## Fe₂PtRu (P4/mmm, tetragonal)
PBEsol results
remark: not the ground state; without LO-TO splitting
highest zone-center phonon frequency: 223 cm-1

## AlGa₂InSb₄ (Pm, monoclinic)
PET-OMAD-S (machine-learned potential) results
remark: without LO-TO splitting
highest zone-center phonon frequency: 308 cm-1

## cubic O₂Zr (Fm3̄m, cubic)
PBE results
remark: without LO-TO splitting
highest zone-center phonon frequency: 549 cm-1
measured: O2Zr (monoclinic, P21/c): highest zone-centre phonon 757 cm⁻¹ (highest Raman-active mode, Raman spectroscopy)

## K2AuNbO4 (P-6m2)
MACE-MPA-0 (machine-learned potential) results
remark: without LO-TO splitting
highest zone-center phonon frequency: 801 cm-1

## Al₂SSe (P6̄m2, hexagonal)
PBE+D3(BJ) results
remark: without LO-TO splitting
highest zone-center phonon frequency: 483 cm-1

## NiSi (P213), on the lattice of IrSi
SevenNet-l3i5 (machine-learned potential) results
remark: without LO-TO splitting
highest zone-center phonon frequency: 389 cm-1
measured: NiSi (Pnma): highest zone-centre phonon 398 cm⁻¹ (film, Raman scattering at room temperature)

## BiGe₂SbSe₅ (R3m, rhombohedral)
LDA results
remark: without LO-TO splitting
highest zone-center phonon frequency: 218 cm-1

## Bi₂CaMg₂ (P3̄m1, trigonal), +3% uniaxial strain along [0001]
r2SCAN results
remark: without LO-TO splitting
highest zone-center phonon frequency: 234 cm-1